Computed values

Compound, Symmetry, Case, Functional, Remark, Result, measured
molybdenum trioxide, P6/mmm, -, PBE, -, volume 15.2 Å3/atom, MoO3 (Pnma): volume 12.69 Å³/atom (diffraction)
titanium dioxide-II (100) surface, -, film thickness 9.2 Å, Buckingham (force field), -, surface energy per unit area 2.42 J/m², "TiO2 (rutile, P42/mnm): mean surface energy 2.2 J/m² (anhydrous surface)"
platinum disulfide, P-3m1, -, PBE+D3(BJ), -, cell length a 3.584 Å; lattice parameter c 4.643 Å, "a = 3.543, c = 5.039 Å (Cd(OH)2 type, 293 K, X-ray powder diffraction)"
WMo2, Fmmm, "(001) surface, 13.3 Å film", optB88-vdW, doubtful: it includes the strain energy of another functional's geometry, surface energy per unit area 2.96 J/m², -
ScTi2Ru3, P-3m1, -, PBE, -, calculated band gap 0.00 eV, -
bismuth sulfide, C2/m, -, r2SCAN+D3(BJ), -, mean separation ⟨d⟩ between bismuth and its 3 closest neighbors 2.656 Å, -
PtAuIn4, R-3m, -, PBE, -, "near-Fermi-level density of states (DOS, window half-width ≈ 0.4 eV) 0.365 states/eV per atom", -
RbNaF2, R-3m, "neutral F vacancy, 28-atom cell", LAK, -, total spin magnetic moment of the cell 1 Bohr magnetons; largest on-site spin moment 0.027 Bohr magnetons, -
NiGaS2Br2, Pmm2, -, rVV10, -, cell length a 3.512 Å; b 5.000 Å; lattice parameter c 7.533 Å; crystal density 4.423 g/cm³; mean nearest-neighbor separation 2.404 Å; average interlayer spacing 7.534 Å, -
Ga2Al3P2As3, Cm, "(010) surface, 4.0 Å film", PBEsol, -, electron affinity 3.81 eV, -
B1 calcium telluride, -, -, HSE06@PBE, -, calculated largest energy gap near the Fermi level 2.463 eV; calculated energy gap between occupied and unoccupied states 2.463 eV, optical gap 4.1 eV
alpha-cristobalite silica, -, "point defect V_{O}^{0}, 24 atoms per supercell", PBE0@PBE, -, calculated largest energy gap near the Fermi level 7.776 eV; calculated energy gap between occupied and unoccupied states 7.776 eV, "undoped SiO2 (quartz, P3121): band gap 9.0 eV (approximate)"
NbW3S5Se3, Cm, "point defect S_{Se}^{0} (next to 3 W), 24 atoms per supercell", PBE+D3(BJ), -, average outward relaxation of the first-neighbor shell around the defect -0.025 Å; largest host-atom relaxation distance 0.036 Å, -
PdSbTe, P213, "Pt substituting for Pd, 1 in 8", r²SCAN, -, "near-Fermi-level density of states (DOS, window half-width ≈ 0.4 eV) 0.426 states/eV per atom", -
Li4NF, I41/a, "C substituting for N, 1 in 8", PBE0@PBE, -, calculated energy gap between occupied and unoccupied states 2.073 eV; total spin magnetic moment of the cell 1 Bohr magnetons; largest on-site spin moment 0.199 Bohr magnetons, -
NiFe, C2/m, -, MEAM (force field), -, volume 11.5 Å3/atom, NiFe (P4/mmm): volume 11.49 Å³/atom (diffraction)
Pb5Se3Te2, C2/m, "(110) surface, 8.3 Å film", HSE06@PBE, -, electron affinity 3.56 eV, -
GeBiSbTeSe3, -, nanosheet, PW91, doubtful: it includes the strain energy of another functional's geometry, E_mix (reference: GeBiSbTe4 and GeBiSbSe4 sheets of the same type) 8.724 meV per atom, -
SnGe3, R3m, -, LDA, -, volume 25.4 Å3/atom, -
NiNbO4 (001) surface, P2/c, film thickness 9.9 Å, r2SCAN+rVV10, -, ionisation energy 7.58 eV, -
CaCd2Sb2, C2/m, -, HSE06, -, calculated band gap 0.76 eV, -
Ti6GaAl5, C2/m, -, PW91, doubtful: it includes the strain energy of another functional's geometry, E_f -0.41 eV atom⁻¹, -
ζ-Nb4C3 (11-20) surface, -, film thickness 7.8 Å, r²SCAN, -, "near-Fermi-level density of states (DOS, window half-width ≈ 0.2 eV) 0.525 states/eV per atom", -
Hf2CO (10-10) surface, R-3m, film thickness 4.7 Å, PBE, -, surface energy per unit area 2.24 J/m², -